When Hf$_{3}$Se$_{2}$Te$_{4}$ [P3m1, #156] (in the unit cell of Ti$_{3}$Se$_{2}$Te$_{4}$) is calculated with GGA-PBE, the calculated band gap is 0.00 eV.
When YTlNi$_{2}$F$_{8}$ [I422, #97] is calculated with PBE+U, the net magnetic moment is 0.33 μB per atom.
When NiAs-type BaO ([1$\bar{1}$00] axis strained uniaxially by -0.8%) is calculated with GGA-PBEsol, the mean transverse strain is 0.263 %.
We ran GGA-PBEsol on Be$_{4}$Se$_{3}$S [P$\bar{4}$3m, #215] and found that its calculated smallest direct gap is 2.383 eV.
When cubic perovskite KBiO$_{3}$ (at p = 2 GPa) is calculated with RPBE, the density of states at the Fermi level is 0.429 states/eV per atom.
When tetragonal GeO$_{2}$ (at p = 12 GPa) is calculated with MACE-MPA-0 (machine-learned potential), the volume is 9.2 Å³ per atom. Experimentally, GeO2 (P42/mnm) at ambient pressure has a volume of 9.23 Å³/atom (diffraction).
When a sheet of WV$_{2}$MoO$_{10}$ (both in-plane lattice constants changed by +1%) is calculated with HSEsol, the electron affinity is 5.10 eV.
We ran GGA-PBEsol on Ni$_{2}$AsSb [P$\bar{6}$m2, #187] and found that its elastic constant C13 is 106.3 GPa, its elastic constant C33 is 212.4 GPa and its elastic constant C44 is 50.59 GPa.